DFT results

NaCdAs (Pnma)
functional: r²SCAN
energy of formation: -0.51 eV/atom

Sc3MnRu4 (P4/mmm)
functional: r²SCAN
energy of formation: -0.42 eV/atom

Co2Rh (C2/m)
functional: r²SCAN
energy of formation: -0.01 eV/atom

La3CuZn3 (Imm2)
functional: r²SCAN
energy of formation: -0.28 eV/atom

Ca4AsP2 (I-42d)
functional: r²SCAN
energy of formation: -1.28 eV/atom

CsCaMnCl6 (C2)
functional: r²SCAN+U+rVV10
energy of formation: -1.97 eV/atom

YPtCuGe2 (I-4m2)
functional: r²SCAN
energy of formation: -0.73 eV/atom

SrCaB5O9Cl·H2O (P1)
functional: r²SCAN
energy of formation: -2.59 eV/atom

Pb2SnS3 (Imm2)
functional: r²SCAN+rVV10
energy of formation: -0.59 eV/atom

Na6Cu9(PO4)8 (P-1)
functional: r²SCAN+U
energy of formation: -2.00 eV/atom

Cu4AuZn4 (I4/mmm)
functional: r²SCAN
energy of formation: -0.09 eV/atom

RbAgNpBr6 (P-31c)
functional: r²SCAN+rVV10
energy of formation: -1.45 eV/atom

Y5Ru2Sn (I4/mcm)
functional: r²SCAN
energy of formation: -0.49 eV/atom

Zr2ZnP (Amm2)
functional: r²SCAN
energy of formation: -0.94 eV/atom

zinc indium selenide (ZnIn2Se4) (R3m)
functional: r²SCAN+rVV10
energy of formation: -0.67 eV/atom

ordered Mg2.5Zn2.5Pd (Immm)
functional: r²SCAN
energy of formation: -0.31 eV/atom

PbFCl-type europium oxychloride (P4/nmm)
functional: r²SCAN
energy of formation: -2.89 eV/atom
lab value: formation enthalpy -903.4 kJ/mol (solution calorimetry in 1.000 N HCl)

Na2Li3CuO4 (C2/m)
functional: r²SCAN
energy of formation: -1.54 eV/atom

Rb3P11 (Pbcn)
functional: r²SCAN+rVV10
energy of formation: -0.38 eV/atom

Hf2Mn2Ga (P4/mbm)
functional: r²SCAN
energy of formation: -0.17 eV/atom

FrMoF6 (Immm)
functional: r²SCAN+U
energy of formation: -2.81 eV/atom

Zr3RhCu2 (Cmmm)
functional: r²SCAN
energy of formation: -0.35 eV/atom

avogadrite (potassium tetrafluoroborate)
functional: r²SCAN
energy of formation: -3.25 eV/atom
lab value: formation enthalpy -1884.1 kJ/mol (orthorhombic, 298 K)

LaRhBi2 (I4/mmm)
functional: r²SCAN+rVV10
energy of formation: -0.72 eV/atom